DFT results

CsBa₂YBr₈ (space group P2/m) by r2SCAN+rVV10 shifted to the HSE06 gap => 589 nm refractive index for polarization 21° off the c-axis 1.81, 589 nm refractive index along an indicatrix axis inclined at 37° to a 1.82, RI at 589 nm (along b) 1.84
Cs₂SnO₂ (space group P2₁2₁2₁) by r2SCAN+rVV10 => formation enthalpy -1.58 eV/atom
Cs2GaTiBr6 (space group Immm) by r2SCAN+U+rVV10 => electron effective mass m* 5.00 m₀
CsAuBr₂ (space group R3̄m) by r2SCAN+rVV10 shifted to the HSE06 gap => direct absorption onset at α = 1 μm⁻¹ 5.05 eV, calculated blueshift of the absorption onset from the bandgap 0.56 eV, direct absorption onset at α = 10 μm⁻¹ 5.81 eV, 589 nm absorption coefficient due to k-conserving transitions 0.00 per μm, ideal solar cell efficiency η (thickness L = 0.5 μm, direct absorption) 0.0 %
RbPbIF₂ (space group Cmcm) by r2SCAN shifted to the HSE06 gap => a-axis refractive index at 589 nm 1.96, RI at 589 nm (along b) 1.91, index of refraction for c-polarized light (589 nm) 1.96
C₈H₆N₂O₄ (space group C222₁) by r2SCAN+rVV10 => volume 9.3 A^3/atom; vs observed: volume = 9.83 Å³/atom (294 K, diffraction)
C₉H₄Ag₂N₂O₃ (space group C2/c) by HSE06 => calculated direct gap Eg^dir 2.51 eV, calculated Eg (with SOC) 2.49 eV
C11H15N3OS (space group P-1) by r2SCAN + spin-orbit coupling => band gap Eg including spin-orbit coupling (r2SCAN) 2.99 eV
Gd₃Cu₄Sn₄ (space group Immm) by r2SCAN => 5d-projected local density of states at the Fermi level per eV per gadolinium atom 0.35, 4f-projected local density of states at the Fermi level per eV per gadolinium atom 0.023, 3d-projected local density of states at the Fermi level per eV per copper atom 0.068, 5s-projected local density of states at the Fermi level per eV per tin atom 0.011, 5p-projected local density of states at the Fermi level per eV per tin atom 0.18
La₂Pd₃Ga₅ (space group Ibam) by r2SCAN => average Bader charge of La 1.54 e, average Bader charge of Pd -0.93 e, average Bader charge of Ga -0.06 e
Sr₂PuHfN₄ (space group P2/m) by r2SCAN => saturation magnetisation μ_0M_s 0.38 T
CsRb2AlS3 (space group C2/m) by r2SCAN+rVV10 => barycentre of the filled part of the S 3p band referenced to the valence band edge Ev -1.18 eV
HfTi₅Rh₆ (space group Immm) by r2SCAN => average Bader charge of Hf 1.43 e, average Bader charge of Ti 1.41 e, average Bader charge of Rh -1.42 e
Sr₂RhZn₄Ga₃ (space group P4̄m2) by r2SCAN => Im ε_inter at ħω = 3 eV 10, Im ε_inter at ħω = 5 eV 6.0
Sr₄BiI₅ (space group C2/m) by HSE06 => calculated direct gap Eg^dir 2.02 eV, calculated Eg (with SOC) 1.67 eV, calculated minimum direct band gap with spin-orbit coupling 1.73 eV
Ca₃Ga₄Ge₂ (space group P6̄2m) by r2SCAN => Drude plasma frequency 4.12 eV, Fermi-surface rms average of vF 6.28 ×10⁵ m/s, product of resistivity and mean free path 19.6 ×10⁻¹⁶ Ω m², minimum unscreened plasma frequency 3.72 eV, plasma frequency along the direction where it is highest 4.82 eV, ρ0λ along the best axis 14.4 ×10⁻¹⁶ Ω m²